Calculated properties

DFT (PBE) run on 2H delafossite AlCuO2, at 3 GPa finished: cell length a = 2.861 Å, lattice constant c = 11.38 Å, mass per unit volume = 5.047 g/cm^3, average nearest-neighbor distance ⟨dNN⟩ = 1.885 Å, mean Al-site bond distance (CN = 6) = 1.915 Å [measured: AlCuO2 (P63/mmc) at ambient pressure: a = 2.863, c = 11.314 Å; AlCuO2 (rhombohedral, R-3m) at ambient pressure: density 5.104 g/cm³ (X-ray)]